Computed values

HgC₃N₂H₆Cl₂ [Fddd, #70], (113) surface plane by band alignment in G0W0 (on r2SCAN's bands) (remark: about 0.5 eV less on a face of like energy) => quasiparticle ionisation energy (IE) from G_0W_0 8.16 eV, electron affinity χ of the lowest-energy surface from G_0W_0 3.44 eV
Si₄TeS₃ [Pmn2₁, #31], (100) surface plane by band alignment in G0W0 (on r2SCAN's bands) => quasiparticle ionisation energy (IE) from G_0W_0 5.11 eV, electron affinity χ of the lowest-energy surface from G_0W_0 4.69 eV
LaPSe₄ [P2₁/m, #11], (001) surface plane by band alignment in G0W0 (on r2SCAN's bands) => quasiparticle ionisation energy (IE) from G_0W_0 6.87 eV, electron affinity χ of the lowest-energy surface from G_0W_0 4.57 eV
chalcopyrite SnBeAs₂, (110) surface plane by band alignment in G0W0 (on r2SCAN's bands) => quasiparticle ionisation energy (IE) from G_0W_0 5.75 eV, electron affinity χ of the lowest-energy surface from G_0W_0 4.34 eV
CdCN2 [R-3m], (01-12) surface by band alignment in G0W0 (on r2SCAN's bands) => quasiparticle ionisation energy (IE) from G_0W_0 6.36 eV, electron affinity χ of the lowest-energy surface from G_0W_0 2.14 eV
Re₂HgO₈ [P-3m1, #164], (0001) surface plane by band alignment in G0W0 (on r2SCAN's bands) => quasiparticle ionisation energy (IE) from G_0W_0 10.24 eV, electron affinity χ of the lowest-energy surface from G_0W_0 4.58 eV
alpha-Ga4GeO8 [C2/m], (010) surface by band alignment in G0W0 (on r2SCAN's bands) => quasiparticle ionisation energy (IE) from G_0W_0 8.85 eV, electron affinity χ at the G_0W_0 level 3.77 eV
ZnSc2O4 [Fd-3m], (100) surface by band alignment in G0W0 (on r2SCAN's bands) => quasiparticle ionisation energy (IE) from G_0W_0 7.21 eV, electron affinity χ of the lowest-energy surface from G_0W_0 1.60 eV
Sb₃AsTe₆ [Pmc2₁, #26], (001) surface plane by band alignment in G0W0 (on r2SCAN's bands) (remark: from the mean of two unlike faces) => quasiparticle ionisation energy (IE) from G_0W_0 5.16 eV, electron affinity χ of the lowest-energy surface from G_0W_0 4.52 eV
LaAsS₄ [P2₁/m, #11], (001) surface plane by band alignment in G0W0 (on r2SCAN's bands) (remark: the crystal distorts in a learned potential) => quasiparticle ionisation energy (IE) from G_0W_0 7.51 eV, electron affinity χ of the lowest-energy surface from G_0W_0 4.74 eV
BiAuK₂ [Cmcm, #63], (100) surface plane by band alignment in G0W0 (on r2SCAN's bands) => quasiparticle ionisation energy (IE) from G_0W_0 2.69 eV, electron affinity χ at the G_0W_0 level 0.90 eV, G0W0 valence band offset (hole barrier) from GaAs at the most stable surface -3.04 eV, G0W0 barrier min(Φe, Φh) for injection from GaAs -3.04 eV, electron injection barrier from GaAs at the most stable face (G0W0) 3.26 eV
Ca3PbSe4 [R-3m], (01-18) surface by band alignment in G0W0 (on r2SCAN's bands) (remark: about 0.6 eV more on a face of like energy) => quasiparticle ionisation energy (IE) from G_0W_0 5.39 eV, electron affinity χ of the lowest-energy surface from G_0W_0 2.36 eV
Cd₂Si₂As₃P [C2, #5], (11-1) surface plane by band alignment in G0W0 (on r2SCAN's bands) => quasiparticle ionisation energy (IE) from G_0W_0 5.86 eV, electron affinity χ of the lowest-energy surface from G_0W_0 3.97 eV
Rb₂GeTeO₆ [R3, #146], (11-20) surface plane by band alignment in G0W0 (on r2SCAN's bands) => quasiparticle ionisation energy (IE) from G_0W_0 7.80 eV, electron affinity χ at the G_0W_0 level 2.16 eV
beta-tin monoselenide [Cmcm, #63], (010) surface plane by band alignment in G0W0 (on r2SCAN's bands) (remark: the crystal distorts in a learned potential) => quasiparticle ionisation energy (IE) from G_0W_0 4.90 eV, electron affinity χ of the lowest-energy surface from G_0W_0 4.21 eV [measured: SnSe (orthorhombic (GeS-type, Pnma)): ionisation energy = 4.92 eV ((100) face, XPS secondary cut-off), electron affinity = 4.03 eV ((100) face, photoemission plus optical absorption)]
SnZnAsP [I2₁2₁2₁, #24], (001) surface plane by band alignment in G0W0 (on r2SCAN's bands) => quasiparticle ionisation energy (IE) from G_0W_0 5.73 eV, electron affinity χ of the lowest-energy surface from G_0W_0 4.53 eV